First-principles data

Formula & Space group & System & Functional & Remark & Result & experimental value \\
\hline
Fe6CoNi & P4/mmm & - & MACE-MPA-0 (machine-learned potential) & - & elastic constant C44 123.7 GPa & - \\
tetragonal Cr1 Mg1 O4 & No. 141 & - & PBEsol & - & volume 11 Å³ per atom & Cr1 Mg1 O4 (Cmcm): volume 11.78 Å³/atom (diffraction) \\
trigonal B2 Cu1 Li1 Si2 & No. 164 & - & PBE & - & lowest optical phonon at the zone centre (negative if imaginary) -46.71 cm⁻¹ & - \\
In2TeSe & R3m & - & PBE+D3(BJ) & without LO-TO splitting & highest zone-center phonon frequency 210 cm⁻¹ & - \\
tetragonal Al2 Pb1 Te4 & No. 97 & - & PBEsol & - & formation energy -0.4 eV per atom & - \\
Cu2AuAg & Pmm2 & - & LDA (VWN) & - & density of states within about 0.2 eV of the Fermi level 0.283 states/eV per atom & - \\
Al4SbP3 & P-43m & +1% uniaxial strain along [001] & PBEsol & - & calculated smallest direct gap 0.451 eV & - \\
monoclinic O4 Si1 Ti1 & No. 3 & +3% equibiaxial strain in (010), other strain components zero & MACE-MPA-0 (machine-learned potential) & - & energy relative to the unstrained cell 6.518 meV/atom; mean in-plane stress, positive in tension 2.334 GPa & - \\
Ag2I3 & R-3c & - & r²SCAN & - & density of states within about 0.2 eV of the Fermi level 1.083 states/eV per atom & - \\
Ru2PtNiSi4 & Pm & - & PBE & - & volume 14 Å³ per atom & - \\
trigonal Al2 In3 N6 Sc1 & No. 156 & +1.5% [0001] uniaxial strain & PBEsol & - & energy relative to the unstrained cell 1.927 meV/atom; uniaxial stress, positive in tension 3.171 GPa & - \\
brookite TiO2 & Pbca & - & PBE0 & - & calculated band gap 4.6 eV & band gap 3.0 eV (brookite) \\
tetragonal SiS$_{2}$ & No. 122 & - & PET-OMAD-S+D3(BJ) (machine-learned potential) & - & energy relative to the Ibam structure -16.01 meV/atom & - \\
YSc4InN6 & Amm2 & +1.2% biaxial strain in the (001) plane & r²SCAN & - & lattice constant a 4.671 Å; lattice constant b 11.46 Å; lattice constant c 6.476 Å; density 4.479 g/cm³; mean distance to the nearest neighbour 2.151 Å; shortest distance from In to its first shell of neighbours 2.221 Å & - \\
monoclinic Ga1 In1 O3 & No. 8 & biaxially strained by +3% in the (100) plane & MACE-MPA-0 (machine-learned potential) & - & volume 13 Å³ per atom & unstrained Ga1 In1 O3 (P63/mmc): volume 11.42 Å³/atom (diffraction) \\
monoclinic Ba1 Mg1 O1 Se1 & No. 6 & - & PBE & - & mean electron effective mass 0.38 electron masses & - \\
Li2Al2SiGe3O12 & P1 & -0.8% uniaxial strain along [100] & PET-OMat-S (machine-learned potential) & - & energy relative to the unstrained cell 0.358 meV/atom; uniaxial stress, positive in tension -1.311 GPa & - \\
tetragonal O6 Sr2 Ta1 Ti1 & No. 123 & - & PBEsol & - & formation energy -3.2 eV per atom & - \\
Ti3CoSi4 & Pmmm & at 16 GPa & r²SCAN & doubtful & volume 12 Å³ per atom & - \\
orthorhombic Ag1 In1 S1 Te1 & No. 24 & - & PBE+D3 & without LO-TO splitting & highest zone-center phonon frequency 287 cm⁻¹ & - \\
cubic Ag7 Li1 & No. 225 & at the lattice parameters of LiPd$_{7}$ & PBEsol & - & bulk modulus 211 GPa & - \\
cubic Ag$_{2}$O & - & biaxially strained by -1.5% in the (001) plane & PET-OMat-S (machine-learned potential) & - & lowest optical phonon at the zone centre (negative if imaginary) 32.50 cm⁻¹ & - \\
tetragonal Al12 Mo1 Nb1 Ti2 & No. 123 & - & PET-OMat-S (machine-learned potential) & - & lowest optical phonon at the zone centre (negative if imaginary) 81.16 cm⁻¹ & - \\
WSiO4 & I41md & - & PBEsol & without LO-TO splitting & highest zone-center phonon frequency 910 cm⁻¹ & - \\